AlB3N2P2 [Pmm2] by PBE+D3(BJ) -> lowest optical phonon at the zone centre (negative if imaginary) -155.6 cm⁻¹
CdHgS2 [P-4m2], +6.75% shear strain between [110] and [001] by PBEsol (remark: doubtful: the gap is so narrow that the bands may be crossed or inverted) -> calculated smallest direct gap 0.075 eV
Ti4CN3 [Pmmm] by PBEsol -> volume 9.4 Å³/atom
GaAl3O6 [R3] by LDA -> bulk modulus 244 GPa
Pb2Sn2TeSSe2 [P4/mmm], +0.75% (100) biaxial strain by PBEsol -> energy relative to the unstrained cell 0.938 meV/atom, mean in-plane stress, positive in tension 0.705 GPa
Pb4Zn2SeTe5 [Pm], -2.4% (010) biaxial strain by GLLB-SC -> calculated smallest direct gap 1.387 eV
ZrW2 [Fd-3m], -1.2% (001) biaxial strain by PW91+SOC -> density of states within about 0.2 eV of the Fermi level 0.537 states/eV per atom
M'-YTaO4 [P2/c], +1% (100) biaxial strain by AM05 -> calculated band gap 3.99 eV; vs lab value: unstrained YTaO4 (P2/c): band gap 5.1 eV (powder, absorption edge and luminescence excitation)